Computed values

When monoclinic MgCd2Zn4O7 [No. 8] is calculated with hybrid DFT (HSE06) (remark: without LO-TO splitting), the ω_max(Γ) is 564 1/cm.

We ran DFT (PBEsol) on monoclinic ordered FrKBr0.5Cl1.5 [No. 6] and found that its formation enthalpy is -1.91 eV atom⁻¹.

We ran hybrid DFT (HSE06) on orthorhombic ordered Cd0.6Hg0.4S0.8Te0.2 [No. 44] (at a pressure of 2 GPa) and found that its volume per atom is 26.5 Å³/atom.

When tetragonal LaTiAu2Ga [No. 119] is calculated with vdW-DF-cx, the volume per atom is 21.0 Å³/atom.

When triclinic Cs2Hg3Pb2S8 [No. 2] is calculated with DFT (r2SCAN), the volume per atom is 31.0 Å³/atom.

When rhombohedral WNi4 [No. 166] is calculated with DFT (r2SCAN), the formation enthalpy is 0.21 eV atom⁻¹.

When orthorhombic MgAl2Se4 [No. 66] is calculated with SOGGA11-X, the theoretical bandgap is 3.84 eV.

We ran DFT (r2SCAN) on tetragonal Pd2Cu2Sn [No. 107] and found that its formation enthalpy is -0.16 eV atom⁻¹.

We ran PET-OMAD-S (machine-learned potential) on rhombohedral Ti4MoV3C4 [No. 160] (remark: doubtful: the cell is unstable against strain in DFT) and found that its shear modulus (VRH average) is 30.15 GPa, its Young's modulus (Voigt–Reuss–Hill average) is 85.38 GPa, its elastic stiffness constant C11 is 268.5 GPa, its elastic stiffness constant C12 is 132.8 GPa, its elastic stiffness constant C13 is 102.6 GPa and its elastic stiffness constant C33 is 306.9 GPa.

When TaNbV2Al2 [Imm2] is calculated with SevenNet-0 (machine-learned potential) (remark: doubtful: it relaxed to a cell whose proportions differ from the given one's by over 8%), the volume per atom is 15.7 Å³/atom.

When rhombohedral BaTiO3 is calculated with DFT (PBEsol), the volume per atom is 12.7 Å³/atom. In experiments on it, the volume is 12.83 Å³/atom (diffraction).

When tetragonal BaPdSnSi2 [No. 107] (+4.5% [001]/[110] shear strain) is calculated with OFR2, the electronic density of states near the Fermi level (within about 0.2 eV) is 0.357 states/eV per atom, the energy relative to the unstrained structure is 6.577 meV per atom and the σ_shear is 2.080 GPa.

We ran DFT (r2SCAN) on orthorhombic Sc2TiS4 [No. 65] (remark: doubtful: a missing or small moment may come from starting with too little spin, or none) and found that its ρ(300 K) is 53.7 μΩ-cm.

We ran DFT (r2SCAN) on cubic Zr3InN [No. 221] and found that its formation enthalpy is -0.97 eV atom⁻¹.

We ran HSE06+BSE on CaGe2O5 [P-1] and found that its n(589 nm) with excitonic effects is 1.899.

We ran hybrid DFT (HSE06) on tetragonal BaAu2O2 [No. 141] and found that its theoretical lowest direct bandgap is 2.461 eV and its hole effective mass mh* harmonically averaged over directions is 0.439 m_0.

When tetragonal CrNi4 [No. 87] is calculated with MACE-MPA-0 (machine-learned potential) (remark: without LO-TO splitting), the ω_max(Γ) is 247 1/cm.

When ZnAl4Sb4S [R3m] is calculated with OFR2, the volume per atom is 27.3 Å³/atom.

When trigonal AgAlSe2 [No. 156] is calculated with PBE0, the theoretical lowest direct bandgap is 2.693 eV. Experiment gives AgAlSe2 (I-42d) a band gap of 2.7 eV (powder, diffuse reflectance).

When orthorhombic Ca3SiF2 [No. 63] is calculated with PET-MAD-S 1.6 (machine-learned potential), the volume per atom is 21.6 Å³/atom.

We ran DFT (r2SCAN) on rhombohedral Zn5CdO6 [No. 155] and found that its volume per atom is 12.0 Å³/atom.

We ran PET-OMat-S (machine-learned potential) on tetragonal LaZrGe [No. 129] and found that its volume per atom is 25.9 Å³/atom.

We ran DFT (PBEsol) on orthorhombic SrSnO3 [No. 74] (+2.25% [001]/[100] shear strain) and found that its theoretical bandgap is 1.91 eV. In experiments on SrSnO3 (Pnma), the optical gap is 3.88 eV (298 K, direct allowed, undoped sample, UV-visible absorption).

We ran HSE12s on HfTiAu2 [P4mm] and found that its electronic density of states near the Fermi level (within about 0.2 eV) is 0.422 states/eV per atom and its Fermi-surface average of vF is 5.316 10⁵ m/s.

When orthorhombic ordered In0.5Ga0.5P0.5Sb0.5 [No. 25] (biaxial ε∥ = +2%, (100) plane) is calculated with DFT (r2SCAN), the energy relative to the unstrained structure is 8.025 meV per atom and the average in-plane normal stress (+ tensile, − compressive) is 2.410 GPa.

We ran hybrid DFT (HSE06) on orthorhombic BaMgAu2Sn [No. 22] and found that its electronic density of states near the Fermi level (within about 0.4 eV) is 0.391 states/eV per atom.

When monoclinic Hg2At3Br [No. 8] is calculated with rVV10, the longitudinal wave speed cL in a polycrystal is 1.625 km s⁻¹, the aggregate shear-wave velocity VS is 0.803 km s⁻¹ and the Debye temperature derived from elastic moduli is 78.96 K.

When W4Al3 [I4/mmm] is calculated with PET-OMat-S (machine-learned potential), the shear modulus (VRH average) is 90.58 GPa, the Young's modulus (Voigt–Reuss–Hill average) is 235.3 GPa, the elastic stiffness constant C11 is 271.1 GPa, the elastic stiffness constant C12 is 175.2 GPa, the elastic stiffness constant C13 is 146.4 GPa and the elastic stiffness constant C33 is 276.2 GPa.

We ran DFT (PBEsol) on monoclinic ScTaO4 [No. 14] and found that its εs is 61.5.

We ran DFT (r2SCAN) on MgZr2C [R3m] and found that its formation enthalpy is -0.56 eV atom⁻¹.

When trigonal KGeO6I [No. 149] is calculated with hybrid DFT (HSE06), the formation enthalpy is -1.11 eV atom⁻¹.

When tetragonal Ba4Zr3O10 [No. 139] is calculated with MACE-MPA-0 (machine-learned potential), the formation enthalpy is -3.31 eV atom⁻¹.